DFT-r2SCAN gives LuVGe in I4/mmm a largest atomic magnetic moment of 1.98 μB, a magnetic polarization J of 0.00 T and an unsigned degree of spin polarisation at E$_{F}$ of 0.0 %. DFT-r2SCAN predicts that NaLaRu2O6 in R32 has a largest atomic magnetic moment of 1.12 μB, a magnetic polarization J of 0.40 T, an unsigned degree of spin polarisation at E$_{F}$ of 100 % and an energy by which FM order is favored over the best competing order of 56 meV per magnetic atom. r2SCAN+U gives CaTiF$_{5}$ in C2/c (remark: the magnetic order is undecided) a largest atomic magnetic moment of 0.70 μB, a magnetic polarization J of 0.11 T and an energy by which FM order is favored over the best competing order of 0.0 meV per magnetic atom. r2SCAN+rVV10 gives TiHCl in R-3m (remark: the magnetic order is undecided) a largest atomic magnetic moment of 0.08 μB, a magnetic polarization J of 0.04 T, an unsigned degree of spin polarisation at E$_{F}$ of 24 % and an energy by which FM order is favored over the best competing order of 0.0 meV per magnetic atom. DFT-r2SCAN gives Ba$_{2}$CeTaO$_{6}$ in C2/m a largest atomic magnetic moment of 0.93 μB, a magnetic polarization J of 0.07 T and an energy by which FM order is favored over the best competing order of 0.0 meV per magnetic atom. r2SCAN+rVV10 gives Fe2Ga7N9 in P31m a largest atomic magnetic moment of 3.41 μB, a magnetic polarization J of 0.00 T and an energy by which FM order is favored over the best competing order of -458 meV per magnetic atom. r2SCAN+U predicts that Al$_{3}$CrO$_{6}$ in R-3 has a largest atomic magnetic moment of 2.41 μB, a magnetic polarization J of 0.00 T and an energy by which FM order is favored over the best competing order of -1 meV per magnetic atom. r2SCAN+U gives Li$_{2}$Co$_{2}$O$_{5}$ in P-1 a largest atomic magnetic moment of 0.97 μB, a magnetic polarization J of 0.00 T and an energy by which FM order is favored over the best competing order of -12 meV per magnetic atom. DFT-r2SCAN predicts that ScOsBe$_{2}$B$_{2}$ in Cmmm has a largest atomic magnetic moment of 0.24 μB, a magnetic polarization J of 0.00 T, an unsigned degree of spin polarisation at E$_{F}$ of 0.0 % and an energy by which FM order is favored over the best competing order of -3 meV per magnetic atom. r2SCAN+U gives Na$_{2}$RuVO$_{6}$ in P1 a largest atomic magnetic moment of 1.20 μB, a magnetic polarization J of 0.00 T and an energy by which FM order is favored over the best competing order of -92 meV per magnetic atom. In the lab, MnAu (body-centred tetragonal, c/a < 1, P4/mmm) shows an ordered moment of 4.2 μB (for Mn). DFT-r2SCAN predicts that MnAu in P4/nmm has a largest atomic magnetic moment of 4.08 μB, a magnetic polarization J of 0.00 T, an unsigned degree of spin polarisation at E$_{F}$ of 0.0 % and an energy by which FM order is favored over the best competing order of -179 meV per magnetic atom. Experiment gives Fe4CoB2P (alloy, tetragonal Cr5B3 type, I4/mcm) a saturation moment per atom of 0.8387 μB (5 K, SQUID magnetometry). DFT-r2SCAN gives Fe$_{4}$CoB$_{2}$P in I4/mcm a largest atomic magnetic moment of 2.12 μB, a magnetic polarization J of 1.44 T, an unsigned degree of spin polarisation at E$_{F}$ of 54 % and an energy by which FM order is favored over the best competing order of 6 meV per magnetic atom. r2SCAN+U predicts that KCo2O4 in P21/m has a largest atomic magnetic moment of 1.05 μB, a magnetic polarization J of 0.00 T and an energy by which FM order is favored over the best competing order of -21 meV per magnetic atom. DFT-r2SCAN gives Cr$_{2}$GeS$_{4}$ in Ima2 a largest atomic magnetic moment of 2.84 μB, a magnetic polarization J of 0.53 T and an energy by which FM order is favored over the best competing order of 11 meV per magnetic atom. DFT-r2SCAN predicts that RbLiMnO$_{2}$ in C2/m has a largest atomic magnetic moment of 3.79 μB, a magnetic polarization J of 0.00 T and an energy by which FM order is favored over the best competing order of -206 meV per magnetic atom. DFT-r2SCAN predicts that UIrPtAlSi in P4/nmm has a largest atomic magnetic moment of 2.31 μB, a magnetic polarization J of 0.00 T, an unsigned degree of spin polarisation at E$_{F}$ of 0.0 % and an energy by which FM order is favored over the best competing order of -36.1 meV per magnetic atom.